HSE gives rutile SnO₂ a calculated largest energy gap near the Fermi level of 2.793 eV and a calculated occupied-unoccupied gap of 2.793 eV. Experimentally, it has a band gap of 3.5 eV (n-type electrode).
AM05 predicts that K2Hg2SO3Cl4 in P21/m has a calculated largest energy gap near the Fermi level of 2.340 eV and a calculated occupied-unoccupied gap of 2.340 eV.
vdW-DF-cx predicts that 2H-MoSe₂ in P6₃/mmc has a calculated largest energy gap near the Fermi level of 0.901 eV and a calculated occupied-unoccupied gap of 0.901 eV. As measured, it has a band gap of 1.09 eV (indirect, bulk).
PBE0-1/3 predicts that a neutral H interstitial in AlBr4 in P-1 (30-atom cell) has a calculated largest energy gap near the Fermi level of 4.775 eV, a calculated occupied-unoccupied gap of 4.775 eV and a net spin magnetisation per cell of 1 μ_B.
HSE12 gives a lead atom occupying a silver lattice site in CsAgO in I4/mmm (1 of 12 replaced) a calculated largest energy gap near the Fermi level of 1.844 eV, a calculated occupied-unoccupied gap of 1.226 eV, a net spin magnetisation per cell of 1 μ_B and a maximum atom-resolved spin moment of 0.077 μ_B.
HSE gives a neutral hydrogen interstitial in Hf₂GeSiO₈ in Cmmm (cell size N_atoms = 24) a calculated largest energy gap near the Fermi level of 2.974 eV and a calculated occupied-unoccupied gap of 0.000 eV.
GW (G₀W₀@r²SCAN) gives a neutral Si-on-Ge antisite (site 3 of 3) in Ge3Si13 in Pmm2 (32-atom cell) a calculated largest energy gap near the Fermi level of 1.042 eV and a calculated occupied-unoccupied gap of 1.042 eV.
DSH gives a gold atom occupying a titanium lattice site in antiferrodistortive SrTiO₃ (1 of 8 replaced) a calculated largest energy gap near the Fermi level of 0.898 eV and a calculated occupied-unoccupied gap of 0.000 eV. When undoped SrTiO3 (perovskite, I4/mcm) is measured, the band gap is 3.22 eV (single crystal, 8 K, photoluminescence).
HSE gives neutral silicon on the germanium site (site 1 of 7) in SnGe₇Si₄ in Pm (cell size N_atoms = 24) a calculated largest energy gap near the Fermi level of 0.686 eV and a calculated occupied-unoccupied gap of 0.686 eV.
RS-DDH predicts that GaAlN2 in P4/nmm has a calculated largest energy gap near the Fermi level of 3.536 eV and a calculated occupied-unoccupied gap of 3.536 eV.
HSE predicts that a molybdenum atom occupying a magnesium lattice site in chalcopyrite MgSiP₂ (10% Mo substitution) (remark: doubtful) has a calculated largest energy gap near the Fermi level of 1.055 eV. In the lab, undoped MgSiP2 (chalcopyrite, I-42d) shows a band gap of 2.34 eV (UV-vis-NIR transmittance).
DD-PBE0 predicts that a chlorine atom occupying an oxygen lattice site (site 1 of 3) in B-V₂O₅ in C2/c (10% Cl substitution) has a calculated largest energy gap near the Fermi level of 0.917 eV, a calculated occupied-unoccupied gap of 0.779 eV, a net spin magnetisation per cell of 1 μ_B and a maximum atom-resolved spin moment of 0.699 μ_B. Measurements on undoped V2O5 (Pmmn) find a band gap of 2.23 eV.
HISS gives a neutral tellurium monovacancy (site 7 of 7) in Mo₄STe₇ in P1 (cell size N_atoms = 24) a calculated largest energy gap near the Fermi level of 0.619 eV and a calculated occupied-unoccupied gap of 0.619 eV.
HSE predicts that In2GaAl3P6 in C2 has a calculated largest energy gap near the Fermi level of 2.250 eV and a calculated occupied-unoccupied gap of 2.250 eV.
SCAN0 gives a neutral F vacancy (site 3 of 6) in BaBi2F12 in P-1 (30-atom cell) a calculated largest energy gap near the Fermi level of 3.719 eV, a calculated occupied-unoccupied gap of 2.845 eV, a net spin magnetisation per cell of 1 μ_B and a maximum atom-resolved spin moment of 0.269 μ_B.
DD-r²SCANH gives a strontium atom occupying a lead lattice site (6-fold site) in Pb₃O₄ in P4₂/mbc (1 of 12 replaced) (remark: doubtful: the moment doesn't fit the electron count, so bands are partly filled on this k-mesh) a calculated largest energy gap near the Fermi level of 1.746 eV, a calculated occupied-unoccupied gap of 0.000 eV, a net spin magnetisation per cell of 1 μ_B and a maximum atom-resolved spin moment of 0.093 μ_B. In experiments on undoped Pb3O4 (P42/mbc), the band gap is 2.1 eV (powder, optical).